According to DFT (PBE), face-centered cubic Ir (pressure: 4 GPa) has an atomic volume of 14 A^3/atom. Measurements on Ir (Fm-3m) at ambient pressure find a volume of 14.15 Å³/atom (diffraction).

At the DFT-LDA level, rock-salt CsF in Fm$\bar{3}$m ((001) plane strained biaxially by -3%) shows an electron band mass of 0.56 m_0.

At the DFT (PBE) level, delta-CuTi shows an atomic volume of 14 A^3/atom. Experiment gives it a volume of 14.08 Å³/atom (diffraction).

At the DFT (PBEsol) level, zinc-blende Si$_{0.5}$Ge$_{0.5}$ (+1% biaxial strain parallel to (001), zero out-of-plane strain) shows an average nearest-neighbor distance ⟨d$_{NN}$⟩ of 2.414 Å, a shortest Ge–X distance (X in the first shell) of 2.414 Å and a maximum first-shell bond length around germanium of 2.414 Å.

According to DFT (PBEsol), SrGaSnH in P3m1 has an incompressibility of 44 GPa.

At the DFT-LDA level, B20 PtAl in P213 (at 7.5 GPa) shows an atomic volume of 14 A^3/atom.

According to DFT (PBEsol), cubic Cs$_2$GeF$_6$ in Fm$\bar{3}$m has a Poisson's ratio (Hill) of 0.333, a polycrystalline P-wave velocity of 2.524 km/s, a transverse sound velocity v$_t$ of the polycrystalline aggregate of 1.264 km/s and a Debye temperature from elastic constants of 156.1 K.

At the DFT (PBEsol) level, rock-salt PbTe in Fm-3m (+1% biaxial strain in the (001) plane) (remark: without LO-TO splitting) shows an ω$_{max}$(Γ) of 46 cm⁻¹. Experimentally, unstrained PbTe (rock salt, Fm-3m) has a highest zone-centre phonon of 18 cm⁻¹ (5 K, optical spectroscopy).

At the DFT (PBE) level, AlB2-type LuB2 in P6/mmm shows an atomic volume of 11 A^3/atom. Measurements on it find a volume of 11.26 Å³/atom (diffraction).

At the DFT (PBE) level, tetragonal Al$_4$Pt in I4/mmm shows an atomic volume of 16 A^3/atom.

At the r2SCAN meta-GGA level, rhombohedral Sn$_2$Ni$_3$S$_2$ in R$\bar{3}$m (using the Rh$_3$Sn$_2$S$_2$ cell parameters) shows an electronic density of states near the Fermi level (within about 0.2 eV) of 0.459 states/eV per atom.

At the DFT (PBEsol) level, HfTaVC2 in R3m shows a D$_{calc}$ of 11.79 g/cm³, an average nearest-neighbor distance ⟨d$_{NN}$⟩ of 2.145 Å, a lattice parameter along the a axis of 3.108 Å, a c of 21.94 Å and an average distance from the Hf site to its 3 nearest neighbors of 2.196 Å.

According to DFT-LDA, C15 CaAl2 in Fd-3m has an electronic density of states near the Fermi level (within about 0.2 eV) of 0.475 states/eV per atom.

According to PET-MAD-S 1.6 (machine-learned potential), ScGaAlN3 in I4mm has a formation energy of -1.2 eV atom⁻¹.

At the PW91 level, rhombohedral HgBaO$_2$ in R$\bar{3}$m (-1.5% biaxial strain parallel to (0001), zero out-of-plane strain) shows a calculated smallest valence-to-conduction band gap at the same k-point of 2.774 eV.

According to PBE+D3(BJ), beta-SiC has an atomic volume of 10 A^3/atom. When SiC (F-43m) is measured, the volume is 10.35 Å³/atom (diffraction).

At the DFT-LDA level, half-Heusler CoZrAs shows a formation energy of -1.0 eV atom⁻¹.

At the PW91 level, LaNi2Si2 in I4/mmm shows an atomic volume of 16 A^3/atom.

At the EAM (force field) level, beta1-AlCu$_3$ ((001) plane strained biaxially by +1.6%) (remark: without LO-TO splitting) shows an ω$_{max}$(Γ) of 370 cm⁻¹.

According to DFT (PBEsol), tetragonal Ru$_2$Ti in I4/mcm has a formation energy of 0.1 eV atom⁻¹.

At the LAK level, alpha′-Ag3In in Pm-3m shows an average Fermi velocity of 12.23 10⁵ m/s.

At the DFT (PBE) level, cubic ordered Zr$_{0.25}$Ti$_{0.75}$N in Pm$\bar{3}$m shows a formation energy of -1.9 eV atom⁻¹.

According to HSE06 hybrid DFT, LuTlSe2 in R-3m has a calculated band gap E$_g$ of 1.5 eV.

According to DFT (PBEsol), hexagonal RhRu$_3$ in P$\bar{6}$m2 has an electronic density of states near the Fermi level (within about 0.2 eV) of 0.815 states/eV per atom, an average Fermi velocity of 5.544 10⁵ m/s, a modulus of rigidity (Hill average) of 186.1 GPa, a VRH-averaged elastic modulus E of 470.6 GPa, an elastic stiffness c11 of 595.6 GPa and an elastic stiffness c12 of 202.9 GPa.